Simulation summary

- AlB₂Sb₃ [P3̄m1]: PBE+D3(BJ) calculated band gap 0.00 eV
- platinum (Pt): EAM (force field) longitudinal speed of sound in a polycrystal 4.110 km/s, transverse speed of sound in a polycrystal 1.699 km/s, elastic Debye temperature 231.8 K [experiment: longitudinal speed of sound = 3.96 km/s (polycrystal, 293 K), transverse speed of sound = 1700 m/s (298 K, approximate typical value), Debye temperature = 240 K (calorimetric, low-temperature limit)]
- spinel magnesium thioaluminate, -0.5% isotropic strain within the (001) plane: HSE calculated band gap 3.48 eV [experiment: unstrained MgAl2S4 (Pnma): band gap = 4.14 eV (single crystal, 300 K, optical energy gap)]
- ScSb₃SeTe₅ [Cm]: DFT-LDA energy of formation -0.37 eV per atom
- ordered GaTe₀.₇₅S₀.₂₅ [P3m1], ε_biax = -3% in the (0001) plane, all other strains zero: PET-OMat-S+D3(BJ) (machine-learned potential) lowest optical phonon at the zone centre (negative if imaginary) 21.34 cm⁻¹
- yttrium orthoaluminate (YAlO₃) [R3m]: SevenNet-0 (machine-learned potential) bulk modulus 169 GPa [experiment: YAlO3 (Pnma): bulk modulus = 200.4 GPa]
- chromium trioxide (CrO₃) [Ama2]: PBE+D3(BJ) lowest optical phonon at the zone centre (negative if imaginary) 74.17 cm⁻¹, mean electronic relative permittivity 4.173
- ordered Ta₀.₇₅Nb₀.₂₅C [C2/m]: LAK density of states within about 0.2 eV of the Fermi level 0.317 states/eV per atom
- 2H-CuGaO2 [P63/mmc], +1.5% biaxial strain in the (0001) plane: PET-MAD-S 1.6 (machine-learned potential) energy relative to the unstrained cell 4.444 meV/atom, mean in-plane stress, positive in tension 4.231 GPa
- TiNb2TaO8 [Pm]: DFT-LDA density of states within about 0.4 eV of the Fermi level 0.511 states/eV per atom, largest spin moment on one atom 0.001 μB
- AlIn₂Y₂N₅ [Imm2]: GGA-PBE longest distance from In to its first shell of neighbours 2.450 Å
- ordered Hf₀.₅Ti₀.₅C [P4/mmm]: PET-OMAD-S (machine-learned potential) bulk modulus 248 GPa
- Cu₃Te₂ [P4mm], +1.5% isotropic strain within the (001) plane: GGA-PBEsol strain normal to the (001) plane -1.429 %
- Nb₂MnInO₈ [C2/c]: PBE+U net moment 0.33 μB per atom
- CaMgO₂ [R3̄m]: HSE06@PBE calculated band gap 6.18 eV
- MgCdS2 [R3m], -2% biaxial strain in the (0001) plane: PET-OMat-S (machine-learned potential) energy relative to the unstrained cell 5.834 meV/atom, mean in-plane stress, positive in tension -1.955 GPa
- rocksalt sodium bromide [Fm3̄m], at p = 3 GPa: PBE0@PBE calculated smallest direct gap 6.477 eV [experiment: NaBr (Fm-3m) at ambient pressure: band gap = 7.4 eV]
- MoSTe [P3̄m1], -0.8% isotropic strain within the (0001) plane: DFT-LDA volume 20.4 Å³ per atom
- HfZr₆GeO₁₆ [C2]: revTPSS mean electron mass 1.57 electron masses
- VMn₄RbO₇ [Cmc2₁]: PBE+U energy of formation -2.02 eV per atom
- germanium (Ge) [I4/mmm], initial structure: I4/mmm: r²SCAN density of states within about 0.4 eV of the Fermi level 0.432 states/eV per atom, energy relative to the diamond structure 548.9 meV/atom
- CsCl-type GaRu: SevenNet-l3i5 (machine-learned potential) longitudinal speed of sound in a polycrystal 4.921 km/s, transverse speed of sound in a polycrystal 1.838 km/s, elastic Debye temperature 257.8 K
- SnTiPb₂O₆ [Pmm2], under uniaxial strain of -0.5% in the [100] direction: MACE-MPA-0 (machine-learned potential) energy relative to the unstrained cell 0.152 meV/atom, uniaxial stress, positive in tension -0.711 GPa
- Cu₂La [P6/mmm]: PBE+D3(BJ) calculated band gap 0.00 eV